Calculated properties

- SnS2 (P21/c), -1% biaxial strain in the (100) plane: rev-vdW-DF2 calculated band gap 1.4 eV [experiment: unstrained SnS2 (P-3m1): band gap = 2.34 eV (indirect absorption edge at 5-300 K)]
- SiS2-type BeCl<sub>2</sub>: r2SCAN+D3(BJ) mean electron effective mass 0.61 electron masses